1. CaFeF5 (P2_1/c): r2SCAN+U formation energy -3.3 eV/atom
2. rock-salt BaS (Fm-3m): r2SCAN+rVV10 formation energy -2.4 eV/atom [measured: formation enthalpy = -460 kJ/mol (298 K, tabulated standard enthalpy)]
3. MgHgTe2 (R3m): DFT (r2SCAN) formation energy -0.6 eV/atom
4. TaMn (Pm-3m): DFT (r2SCAN) formation energy -0.1 eV/atom
5. CaO3 (Aea2): hybrid DFT (HSE06) formation energy -1.4 eV/atom
6. NiAs-type CrSb (P6_3/mmc): DFT (r2SCAN) formation energy -0.1 eV/atom [measured: formation enthalpy = -6 kJ/mol (give or take 0.028, at 298 K, by direct synthesis calorimetry)]
7. CuBS2 (I-42d): DFT (r2SCAN) formation energy -0.4 eV/atom
8. TaO (Pm-3m): DFT (PBEsol) formation energy -2.1 eV/atom
9. MgGa2SiN4 (I-42m): DFT (r2SCAN) formation energy -1.0 eV/atom
10. Ga2Ge2O7 (P21/c): DFT (r2SCAN) formation energy -1.9 eV/atom
11. 1T-TiTe2 (P-3m1): vdW-DF3-opt2 formation energy -0.7 eV/atom [measured: formation enthalpy = -50.9 kcal/mol]
12. MgPt2Si2 (P4/nmm): DFT (r2SCAN) formation energy -0.7 eV/atom
13. KHCO2 (Cmcm): DFT (r2SCAN) formation energy -1.4 eV/atom [measured: formation enthalpy = -679.7 kJ/mol (298.15 K, critically evaluated thermochemical data)]
14. Li2BeGeS4 (I-42m): DFT (r2SCAN) formation energy -1.0 eV/atom
15. inverse spinel Li2NiF4 (P4_122): r2SCAN+U formation energy -2.8 eV/atom
16. RaLa2Sc2O7 (P4_2/mnm): hybrid DFT (HSE06) formation energy -3.5 eV/atom
17. Tb4Mg3Co2 (P2/m): DFT (r2SCAN) formation energy -0.1 eV/atom
18. Ba9Y2Si6O24 (R-3): r2SCAN+rVV10 formation energy -3.4 eV/atom
19. bridgmanite (MgSiO3) (Pnma): DFT (r2SCAN) formation energy -2.9 eV/atom [measured: formation enthalpy = -1445.1 kJ/mol, or -2.9955 eV/atom (perovskite (orthorhombic), 298 K)]
20. BaLaPt8B2 (P6/mmm): DFT (r2SCAN) formation energy -0.8 eV/atom
21. laihunite (Fe3Si2O8): hybrid DFT (HSE06) formation energy -2.2 eV/atom
22. Mn2Rh (Cmcm): DFT (r2SCAN) formation energy -0.4 eV/atom
23. MgB12C2 (Imma): DFT (r2SCAN) formation energy -0.2 eV/atom
24. SbAsTeSe2 (R3m): r2SCAN+rVV10 formation energy -0.1 eV/atom
25. Rb2CaF4 (I4/mmm): r2SCAN+rVV10 formation energy -3.5 eV/atom
26. CaCo5As3 (Cmcm): DFT (r2SCAN) formation energy -0.3 eV/atom
27. Mo4Co2C (Fd-3m): DFT (PBEsol) formation energy -0.1 eV/atom
28. LiSc2O3 (Cmmm): DFT (r2SCAN) formation energy -3.2 eV/atom
29. Mn2Ni (Pnma): DFT (r2SCAN) formation energy -0.2 eV/atom
30. ZrWO4 (P-1): DFT (r2SCAN) formation energy -2.8 eV/atom
31. BaLa2Sc2O7 (P42/mnm): hybrid DFT (HSE06) formation energy -3.5 eV/atom
32. A15 Nb3Pt (Pm-3n): DFT (r2SCAN) formation energy -0.5 eV/atom